DFT results

Calculations on Ge4N4SO [#8] with GGA-PBE yield a D_calc of 4.357 g/cm^3, an average nearest-neighbor distance ⟨dNN⟩ of 1.864 Å, a length of lattice vector a of 5.817 Å, a b lattice parameter of 10.02 Å, a unit cell dimension c of 5.163 Å and an angle β between the conventional lattice vectors a and c of 90.73 °.
Calculations on Fe7Pt8Pd [#65] with GGA-PBEsol yield an atomic volume of 14 Å3/atom.
With GGA-PBEsol, we obtain for ZnLu2S4 [#227] (remark: doubtful) a calculated min. direct gap of 0.478 eV. When ZnLu2S4 (olivine type, Pnma) is measured, the band gap is 3.7 eV.
Calculations on CdSnZn2O4 [#44] (at p = 7.5 GPa) with PBE+D3(BJ) yield a maximum first-shell bond length around oxygen of 2.265 Å and a ΔV/V of -15.94 %.
Calculations on InAlSbAs [#25] with GGA-PBE yield a Debye temperature ΘD from the average sound velocity of 253.5 K.
With r²SCAN, we obtain for ZnInAlO4 [#74] a bulk modulus K of 175 GPa.
With LDA, we obtain for Sr2NbSnO6 [#87] a density of electronic states g(E) within roughly 0.2 eV on either side of the Fermi level of 0.185 states/eV per atom.
Calculations on B2 CoAl with MACE-MPA-0 (machine-learned potential) yield a longitudinal wave velocity of the polycrystalline aggregate of 7.476 km s⁻¹, an isotropic aggregate VS of 4.340 km s⁻¹ and a Debye temperature ΘD from the average sound velocity of 633.7 K. Experiment gives it a Debye temperature of 630 K (calorimetric, adiabatic low-temperature calorimetry).
Calculations on HfZr3Nb2N6 [#156] with r²SCAN yield a density of electronic states g(E) within roughly 0.4 eV on either side of the Fermi level of 0.372 states/eV per atom.
With PET-OMat-S (machine-learned potential), we obtain for Pd2Au3Bi2Si3 [#10] (remark: doubtful: it relaxed to a cell whose proportions differ from the given one's by over 8%; without LO-TO splitting) a highest-frequency Γ mode without LO–TO splitting of 309 cm^-1.
Calculations on K2Ag2SeTe [#99] (uniaxial [001] strain of +0.8%) with PET-OMat-S+D3(BJ) (machine-learned potential) yield a strain energy of 0.208 meV/atom and a σ_uniaxial (tensile > 0) of 0.305 GPa.
Calculations on Cd3MgSe4 [#166] with PET-OMat-S (machine-learned potential) yield an atomic volume of 23 Å3/atom.
With GGA-PBE, we obtain for InGa3Al2N6 [Cm] an electron effective mass m* of 0.19 m₀.
Calculations on Au3La [P4/mmm] with r²SCAN yield a C13 of 75.76 GPa, a C33 of 102.2 GPa, a C44 of 11.07 GPa, a νH of 0.431, a longitudinal wave velocity of the polycrystalline aggregate of 2.755 km s⁻¹ and an isotropic aggregate VS of 0.956 km s⁻¹.
With GGA-PBE, we obtain for Nb4CoP [#124] a length of lattice vector a of 6.145 Å and a unit cell dimension c of 5.037 Å. Measurements on Nb4CoP (P4/mcc) find a = 6.118, c = 4.996 Å (Nb4CoSi type, X-ray diffraction).
With PET-OMat-S (machine-learned potential), we obtain for ScAlN2 [#123] a bulk modulus K of 209 GPa.
With GGA-PBEsol, we obtain for Cs2Te [#194] a calculated min. direct gap of 1.753 eV. When Cs2Te (Pnma) is measured, the band gap is 3.2 eV (p-type).
Calculations on WMoP2I2 [#26] with r2SCAN+D3(BJ) yield an atomic volume of 22 Å3/atom.
Calculations on CoAgCu2 [#123] (at p = 2.5 GPa) with EAM (force field) yield an atomic volume of 13 Å3/atom.
Calculations on RuCoInAl [#99] with GGA-PBE yield an atomic volume of 14 Å3/atom.
With GGA-PBEsol, we obtain for cubic AlF3 a calculated min. direct gap of 8.034 eV. Measurements on AlF3 (R-3c) find a band gap of 11.0 eV (approximate value).
With GGA-PBE, we obtain for InGaZnO4 [R3m] (+0.8% biaxial strain in the (0001) plane) a length of lattice vector a of 3.383 Å, a unit cell dimension c of 25.91 Å, a D_calc of 6.089 g/cm^3, an average nearest-neighbor distance ⟨dNN⟩ of 2.012 Å, a smallest first-neighbour distance of indium of 2.222 Å and a maximum first-shell bond length around indium of 2.228 Å. As measured, InGaZnO4 (amorphous) has a density of 5.9 g/cm³ (film, X-ray reflectivity).
Calculations on In2Ga2AlP5 [#5] (C2 ordering) with r²SCAN yield a hole effective mass mh* harmonically averaged over directions of 0.247 m₀ and an energy difference ΔE with respect to the Imm2 ordered configuration of -0.727 meV/atom.
Calculations on BeGa2O4 [#11] (+3.6% biaxial (001) strain at constant perpendicular cell length) with GGA-PBE (remark: without LO-TO splitting) yield a highest-frequency Γ mode without LO–TO splitting of 756 cm^-1.
Calculations on HfMo3N4 [#10] with RPBE (remark: doubtful: it includes the strain energy of another functional's geometry) yield a heat of formation of -0.5 eV/atom.
With PBE0, we obtain for defect chalcopyrite CdGa2Te4 [#82] a calculated min. direct gap of 2.401 eV.
Calculations on NbMoSe4 [#51] (at p = 2 GPa) with LDA (remark: doubtful) yield a density of electronic states g(E) within roughly 0.4 eV on either side of the Fermi level of 0.510 states/eV per atom.
With GGA-PBEsol, we obtain for BaSrMn2O5 [#26] (ferromagnetic order) a largest atomic spin magnetic moment of 3.945 Bohr magnetons.
With GGA-PBEsol, we obtain for Cu3Ni3P4Cl4 [#44] (remark: doubtful: it includes the strain energy of another functional's geometry) a heat of formation of -0.2 eV/atom.
Calculations on SiGe7 [#25] (biaxial ε∥ = -1%, (100) plane) with GFN1-xTB (tight binding) yield an atomic volume of 24 Å3/atom.
Calculations on Zn2SSe [#156] (biaxial ε∥ = -1.6%, (0001) plane) with LDA yield a hole effective mass mh* harmonically averaged over directions of 0.335 m₀.
With GGA-PBE, we obtain for Mn2Co2N [#65] (uniaxial [100] strain of +1%) a maximum first-shell bond length around nitrogen of 1.968 Å and an average Poisson strain of -0.351 %.